DFT results

| Crystal | Space group | System | Theory | Remark | Result | experiment |
|---|---|---|---|---|---|---|
| SnSeO4 | C2/c | - | DFT (PBEsol) | - | average volume per atom 15 Å³ per atom | - |
| InPdLi2 | #216 | - | DFT (PBEsol) | without LO-TO splitting | highest phonon wavenumber at q = 0 (without LO–TO splitting) 382 cm-1 | - |
| MoS2 | - | 2D sheet, +1.6% biaxial strain in its plane | AM05 | - | valence band maximum below the vacuum level 5.8 eV | - |
| Ba2Mn2Sb3Bi | #71 | +1.5% biaxial strain in the (001) plane | PET-OMat-S (machine-learned potential) | - | energy relative to the unstrained structure 2.587 meV per atom; mean biaxial stress (tension positive) 0.874 GPa | - |
| Se | #152 | - | hybrid DFT (HSE06) | - | computed bandgap energy 1.1 eV | band gap = 1.74 eV |
| Cu3Pt | #221 | at 7.5 GPa | MEAM (force field) | - | average volume per atom 12 Å³ per atom | - |
| BiLiTeO6 | #74 | - | r2SCAN+rVV10 | - | average volume per atom 15 Å³ per atom | - |
| NaLiTaNbO6 | R3 | -0.75% biaxial strain in the (0001) plane | HSE06@PBE | - | computed bandgap energy 5.1 eV | - |
| HfTiCu2Ge2 | Cmmm | - | PBE+SOC | - | density of states within about 0.4 eV of the Fermi energy 0.372 states/eV per atom | - |
| Co2Fe3Pt3 | #115 | - | DFT (r2SCAN) | - | density of states within about 0.2 eV of the Fermi energy 0.652 states/eV per atom; spin polarization around the Fermi energy -56.13 %; highest spin moment of any atom 3.127 μB | - |
| Tl2Ba | #191 | - | PBE+D3(BJ) | doubtful: it relaxed to a cell whose proportions differ from the given one's by over 8% | E_form -0.4 eV per atom | - |
| HfPbO2 | #160 | - | DFT (PBEsol) | - | ρ 9.574 g/cm^3; mean distance to the closest neighbouring atom 2.112 Å; a 3.536 Å; c-axis length 20.07 Å; average distance from the Pb site to its 3 nearest neighbors 2.681 Å | - |
| TiTaO4 | P-4m2 | - | DFT (r2SCAN) | - | density of states within about 0.2 eV of the Fermi energy 0.391 states/eV per atom; spin polarization around the Fermi energy 79.03 %; highest spin moment of any atom 0.615 μB | - |
| Mg5ZnS6 | C2/m | -2% uniaxial strain along [100] | WC | - | electron effective mass m* 0.36 mₑ | - |
| RbAlO2 | Fd-3m | +0.8% biaxial strain in the (111) plane | DFT (PBEsol) | - | average volume per atom 17 Å³ per atom | unstrained RbAlO2 (Fd-3m): volume = 15.47 Å³/atom (diffraction) |
| ordered GaAs0.625Sb0.375 | #8 | +0.5% uniaxial strain along [001] | DFT (PBE) | - | energy relative to the unstrained structure 0.156 meV per atom; uniaxial stress σ (positive in tension) 0.440 GPa | - |